First-principles data

Q: What does GGA-PBEsol give for Cd2 S2 Se1 Zn1 [Imm2] (uniaxial [010] strain of -3.6%) (remark: without LO-TO splitting)?
A: The top optical phonon is 315 cm-1.

Task: estimate the MACE-MPA-0 (machine-learned potential) result for Ag2 Tm1 Y1 [Fm-3m] (+0.75% isotropic strain within the (111) plane).
Answer: volume 24 Å³/atom

Q: What does GGA-PBE give for ordered Hf₀.₇₅Ti₀.₂₅B [Cmmm] (under 9 GPa pressure)?
A: The density of states within about 0.2 eV of the Fermi level is 0.503 states/eV per atom.

Task: estimate the PET-OMAD-S (machine-learned potential) result for Mo3 N5 Ta1 W1 [P3m1].
Answer: shear modulus (Hill average) 135.2 GPa, Young's modulus (Hill average) 357.3 GPa, elastic constant C11 515.2 GPa, elastic constant C12 202.2 GPa, elastic constant C13 245.3 GPa and elastic constant C33 596.9 GPa

Q: What does GGA-PBE give for marcasite-type RuAs2 [Pnnm]?
A: The lowest optical phonon at the zone centre (negative if imaginary) is 125.1 cm⁻¹.

Q: What does PET-OMat-S (machine-learned potential) give for Au1 In1 [P4/mmm] (Cmmm starting structure)?
A: The volume is 21 Å³/atom.

Q: What does PET-OMat-S (machine-learned potential) give for hexagonal lanthanum oxysulphide [P-3m1]?
A: The lowest optical phonon at the zone centre (negative if imaginary) is 98.41 cm⁻¹.

Q: What does MACE-MPA-0 (machine-learned potential) give for Pd4Au3Ag [C2/m] (+3% biaxial strain in the (100) plane)?
A: The energy relative to the unstrained cell is 11.83 meV/atom and the mean in-plane stress, positive in tension is 3.424 GPa.

Q: What does HSE give for Al2 Ga1 N4 Sc1 [Pm] (+1.6% isotropic strain within the (001) plane)?
A: The calculated band gap is 4.2 eV.

Task: estimate the r²SCAN result for C1 O6 Si2 [C222] (remark: doubtful).
Answer: hole mass (harmonic mean over directions) 2.485 m_e

When unstrained HfS2 (1T, P-3m1) is measured, a = 3.63 Å. When unstrained HfS2 (P-3m1) is measured, the density is 6.03 g/cm³.
Q: What does PBE+D3(BJ) give for 1T-HfS2 [P-3m1] (-0.5% biaxial strain in the (0001) plane)?
A: The lattice constant a is 3.587 Å, the lattice constant c is 5.758 Å, the density is 6.280 g/cm³, the mean distance to the nearest neighbour is 2.538 Å, the shortest distance from Hf to its first shell of neighbours is 2.538 Å and the longest distance from Hf to its first shell of neighbours is 2.538 Å.

Task: estimate the GLLB-SC result for ordered Ga₀.₅Al₀.₅Sb [R3m].
Answer: calculated band gap 0.5 eV

In experiments on Ga0.75Al0.25N (alloy, P63mc), the band gap is 3.95 eV (film, 106 nm, 300 K, spectroscopic ellipsometry).
Task: estimate the HSE06@PBE result for ordered Ga₀.₇₅Al₀.₂₅N [Pm] (-2.25% isotropic strain within the (001) plane).
Answer: calculated smallest direct gap 3.901 eV

Task: estimate the GGA-PBEsol result for Al1 Cu1 [P-6m2] (ε = -2.25% along [0001], all other strain components zero).
Answer: density of states within about 0.2 eV of the Fermi level 0.248 states/eV per atom and mean Fermi velocity 8.368 10⁵ m/s

In experiments on Au5 Sr1 (P6/mmm), the volume is 21.10 Å³/atom (diffraction).
Q: What does MS2 give for Au5 Sr1 [P6/mmm]?
A: The volume is 21 Å³/atom.

Task: estimate the SevenNet-l3i5 (machine-learned potential) result for As2 Ge2 S1 Te4 [Cm].
Answer: volume 28 Å³/atom

Task: estimate the PET-MAD-S 1.6 (machine-learned potential) result for Ag1 Cl6 Cs2 Y1 [Fm-3m] (uniaxial [001] strain of +4.5%).
Answer: energy relative to the unstrained cell 5.615 meV/atom and uniaxial stress, positive in tension 1.240 GPa

Task: estimate the GGA-PBE result for FeSb3 [Im-3] (-0.8% uniaxial strain along [111]).
Answer: volume 24 Å³/atom

Task: estimate the PBEsol+U result for MgCoF4 [Cmmm].
Answer: volume 11 Å³/atom

Q: What does DFT-LDA give for NbSi5C6 [P3m1]?
A: The density of states within about 0.4 eV of the Fermi level is 0.173 states/eV per atom.

Task: estimate the DFT-LDA result for Li2TaOsS6 [R3].
Answer: calculated band gap 0.0 eV

Q: What does PBE0 give for Co1 Li7 Mn4 O12 [C2] (remark: not the ground state)?
A: The largest spin moment on one atom is 3.696 μB.

Task: estimate the GGA-PBEsol result for Ba3 S2 Se1 [P-6m2].
Answer: elastic Debye temperature 225.6 K

Q: What does GGA-PBEsol give for Hf3 N6 Nb2 W1 [Cmmm] (under 20 GPa pressure)?
A: The longest distance from N to its first shell of neighbours is 2.182 Å and the change in volume is -5.419 %.

Q: What does GGA-PBE give for Al3 As8 B5 [Pm]?
A: The energy of formation is 0.1 eV/atom.

Q: What does r²SCAN give for C1 Si3 [P-4m2] (+1.2% isotropic strain within the (001) plane)?
A: The lowest optical phonon at the zone centre (negative if imaginary) is 206.0 cm⁻¹.

As measured, Cs2 I6 Pb1 Sn1 (alloy, Pnma) has a band gap of 1.35 eV (film, optical absorption onset).
Q: What does GW (G₀W₀@PBE) give for Cs2 I6 Pb1 Sn1 [P4/mmm]?
A: The calculated band gap is 1.1 eV.

Task: estimate the GGA-PBEsol result for Ge1 Mg2 O6 Ti1 [R3] (+0.5% isotropic strain within the (0001) plane).
Answer: lattice constant a 5.042 Å, lattice constant c 13.72 Å, density 4.373 g/cm³, mean distance to the nearest neighbour 1.907 Å, shortest distance from Ge to its first shell of neighbours 1.857 Å and longest distance from Ge to its first shell of neighbours 1.996 Å

Task: estimate the PET-OMat-S (machine-learned potential) result for Cu3 Ni3 Sn2 [R-3m].
Answer: volume 14 Å³/atom

Q: What does GGA-PBEsol give for Ge1 O8 Si2 Sn1 [C2] (+2.4% isotropic strain within the (001) plane)?
A: The mean electron mass is 0.62 m_e.

Task: estimate the GGA-PBE result for L12 AgPt₃ [Pm-3m].
Answer: density of states within about 0.2 eV of the Fermi level 0.943 states/eV per atom, shear modulus (Hill average) 62.88 GPa, Young's modulus (Hill average) 171.0 GPa, elastic constant C11 259.7 GPa, elastic constant C12 175.5 GPa and elastic constant C44 82.31 GPa

Q: What does GGA-PBEsol give for GaAlNP [P3m1] (-2% biaxial strain in the (0001) plane)?
A: The strain normal to the (0001) plane is 0.958 %.